Calculated properties

Q: What does revPBE give for a (0 1 0)-oriented Al5InAs6 surface (Cm, monoclinic) (film thickness 6.1 Å)?
A: The E_vac − E_VBM is 5.1 eV.

Task: estimate the PBEsol result for a neutral Ti vacancy (site 3 of 3) in Ba2SrTi3O9 (P4mm) (30-atom cell).
Answer: avg. 1NN radial relaxation around the defect (+ outward, − inward) 0.140 Å and displacement d_max of the most displaced host atom 0.297 Å

Q: What does PBE give for a (11-20)-oriented CaZn2Sb2 surface (P-3m1, trigonal) (film thickness 8.8 Å)?
A: The E_vac − E_VBM is 4.0 eV.

Q: What does HSE06@PBE give for a (11-20)-oriented lanthanum yttrium oxide surface (P3m1, trigonal) (film thickness 5.7 Å)?
A: The calculated smallest direct gap is 4.021 eV.

Q: What does LDA give for the (11-20) surface of InGaP2 (R-3m) (3.8 Å film)?
A: The near-Fermi-level density of states (DOS, window half-width ≈ 0.2 eV) is 0.228 states/eV per atom.

Q: What does LDA give for the (010) surface of Pb2ZrTiO6 (Amm2) (8.0 Å film)?
A: The electron affinity (EA) is 2.8 eV.

Task: estimate the rev-vdW-DF2 result for 2H-WTe2 (P63/mmc).
Answer: cell volume per atom 25 Å3/atom

In the lab, bulk Ga2O3 (α, corundum, R-3c) shows a band gap of 5.1 eV.
Task: estimate the revPBE result for a (0001)-oriented alpha-gallium oxide surface (R-3c, rhombohedral) (film thickness 4.5 Å).
Answer: calculated bandgap energy 2.4 eV

Task: estimate the PW91 result for the (110) surface of GeSiO4 (C2221) (15.2 Å film).
Answer: electron affinity (EA) 4.2 eV

Task: estimate the r2SCAN result for a 2D sheet of MoTeSe.
Answer: E_vac − E_VBM 5.2 eV

Experimentally, BaSe (Fm-3m) has a volume of 35.94 Å³/atom (diffraction).
Q: What does PET-OMat-S (machine-learned potential) give for B1 barium selenide?
A: The cell volume per atom is 37 Å3/atom.

Task: estimate the PBEsol result for AuCuSn2 (P-3m1).
Answer: cell volume per atom 20 Å3/atom